DFT results

At the DFT (r2SCAN) level, SnPb₄S₄Se (space group R-3m) (+1% biaxial strain in the (0001) plane) shows a V/N of 27.0 Å^3/atom. According to DFT (PBEsol), SnZr₆Zn (space group P-6m2) has a V/N of 20.8 Å^3/atom. At the MS-B86bl level, AgO (silver(II) oxide) (space group P4₂/mmc) shows a V/N of 14.9 Å^3/atom. When AgO (C2/c) is measured, the volume is 13.33 Å³/atom (diffraction). At the DFT (LDA) level, MgCdHgTe3 (space group P-4m2) shows a V/N of 33.1 Å^3/atom. At the DFT (r2SCAN) level, W₅NbTa₂ (space group Pmm2) shows a V/N of 16.9 Å^3/atom. At the DFT (PBEsol) level, Y₅Ge (space group C2/m) shows a V/N of 29.2 Å^3/atom. According to DFT (r2SCAN), Mg₆SO₃Se₂ (space group P1) (at 3 GPa) has a V/N of 15.4 Å^3/atom. At the DFT (PBEsol) level, Ru₂MoW (space group I4/mmm) shows a V/N of 14.4 Å^3/atom.